Simulation summary

Within DFT-HSE06, Ti6PdCu (No. 200) (remark: doubtful: it includes the strain energy of another functional's geometry) is found to have an enthalpy of formation of -0.17 eV/atom. Y4AgAl3 (No. 139) was studied in DFT-PBEsol, where its enthalpy of formation equals -0.41 eV/atom. Within WC, Tl2In3Br3I2 (No. 12) (remark: doubtful: it includes the strain energy of another functional's geometry) is found to have an enthalpy of formation of -0.67 eV/atom. Within DFT (LDA), NaK2Cl3 (No. 139) is found to have an enthalpy of formation of -2.30 eV/atom. Within DFT (LDA), GaInAsN (P3m1) is found to have an enthalpy of formation of -0.02 eV/atom. Cd3AsBr3 (No. 6) was studied in DFT-PBEsol, where its enthalpy of formation equals -0.63 eV/atom. Ti2Ag (No. 139) was studied in AM05, where its enthalpy of formation equals -0.07 eV/atom. When it is measured, the formation enthalpy is -6.901 kJ/mol (powder, direct synthesis calorimetry). Within RPA@r2SCAN, LiScAlBiO6 (R3) is found to have an enthalpy of formation of -2.40 eV/atom. La2GaGe (Fm-3m) was studied in SevenNet-l3i5 (machine-learned potential), where its enthalpy of formation equals -0.66 eV/atom. Within DFT-PBEsol, Nb4V2CN (No. 164) is found to have an enthalpy of formation of -0.31 eV/atom. Within DFT (LDA), Mg3Zn3Se4Te2 (No. 156) (remark: doubtful: it includes the strain energy of another functional's geometry) is found to have an enthalpy of formation of -0.81 eV/atom. BaSrGa2Ge2 (No. 99) was studied in SevenNet-0 (machine-learned potential), where its enthalpy of formation equals -0.42 eV/atom.